Task: estimate the HSE06 result for hexagonal molybdenum dinitride [#187].
Answer: calculated band gap 1.2 eV

Task: estimate the HSE06 result for perovskite LaErO3 (remark: 4f levels left out).
Answer: calculated band gap 6.4 eV

Q: What does HSE06 give for tetragonal francium lithium magnesium telluride (FrLiMgTe2) [#119]?
A: The calculated band gap is 3.2 eV.

Task: estimate the HSE06 result for monoclinic C10H10Br4Cl2CuN2 [#15].
Answer: calculated band gap 2.2 eV

Task: estimate the HSE06 result for rhombohedral barium carbodiimide [#166].
Answer: calculated band gap 4.0 eV

Q: What does HSE06 give for orthorhombic gallium rhodium sulfide (GaRhS3) [#62]?
A: The calculated band gap is 2.7 eV.

Q: What does HSE06 give for hexagonal platinum vanadium sulfide (PtVS2) [#194]?
A: The calculated band gap is 0.0 eV.

Q: What does r²SCAN+rVV10 give for orthorhombic lead tin sulfide (Pb2SnS3) [#44]?
A: The calculated band gap is 0.2 eV.

Task: estimate the HSE06 result for orthorhombic nickel indium arsenide (Ni2InAs) [#57].
Answer: calculated band gap 0.0 eV

Q: What does HSE06 give for tetragonal calcium manganese arsenide (CaMn2As2) [#139]?
A: The calculated band gap is 0.7 eV.

Q: What does HSE06 give for orthorhombic C6H6FN [#29]?
A: The calculated band gap is 3.6 eV.

Q: What does HSE06 give for orthorhombic manganese thorium nitride (MnTh3N6) [#36]?
A: The calculated band gap is 0.6 eV.

Q: What does HSE06 give for SrHgGeSe4 [Ama2]?
A: The calculated band gap is 2.0 eV.
Measurements on SrHgGeSe4 (Ama2) find a band gap of 2.42 eV (powder).

Task: estimate the r2SCAN result for tetragonal ytterbium osmium silicide (YbOsSi) [#129].
Answer: calculated band gap 0.0 eV

Task: estimate the HSE06 result for rhombohedral strontium europium rhodium oxide (Sr3EuRhO6) [#167].
Answer: calculated band gap 2.4 eV

Task: estimate the r2SCAN result for Mg3Rh4Al [P4/mmm].
Answer: calculated band gap 0.0 eV

Task: estimate the HSE06 result for monoclinic cesium potassium chromium oxide (CsKCrO4) [#11].
Answer: calculated band gap 4.7 eV

Q: What does HSE06 give for orthorhombic C15H16N4O4 [#20]?
A: The calculated band gap is 3.2 eV.

Q: What does r2SCAN give for tetragonal Zr-Pd-Al compound ZrPd12Al3 [#123]?
A: The calculated band gap is 0.0 eV.

Q: What does HSE06 give for rhombohedral sodium protactinium oxide (Na7PaO6) [#146]?
A: The calculated band gap is 4.4 eV.

Q: What does HSE06 give for cubic francium rubidium scandium chloride (Fr2RbScCl6) [#225]?
A: The calculated band gap is 5.7 eV.

Task: estimate the HSE06 result for Cu2MgSnTe4 [P-42m].
Answer: calculated band gap 0.0 eV

Q: What does r²SCAN+U give for CaMn2O2(PO4)2 [Fddd]?
A: The calculated band gap is 0.3 eV.

Q: What does HSE06 give for Rb3SrMg2Cl9 [P-3m1]?
A: The calculated band gap is 6.3 eV.

Task: estimate the HSE06 result for triclinic C24H26N2O18 [#2].
Answer: calculated band gap 4.2 eV

Task: estimate the HSE06 result for trigonal sodium gallium uranium chloride (NaGaUCl6) [#163].
Answer: calculated band gap 2.9 eV

Task: estimate the r2SCAN result for CuZnP [R3m].
Answer: calculated band gap 0.0 eV

Q: What does HSE06 give for Ca2RhP [Amm2]?
A: The calculated band gap is 0.0 eV.

Q: What does HSE06 give for Ho6WO12 [R-3] (remark: 4f levels left out)?
A: The calculated band gap is 4.4 eV.

Q: What does r2SCAN give for Eu3BiO7 [P-1]?
A: The calculated band gap is 0.1 eV.

Task: estimate the HSE06 result for monoclinic sodium indium tungsten fluoride (NaIn2WF8) [#12].
Answer: calculated band gap 0.9 eV

Q: What does HSE06 give for Cs2ThPu3O12 [C2/m]?
A: The calculated band gap is 2.2 eV.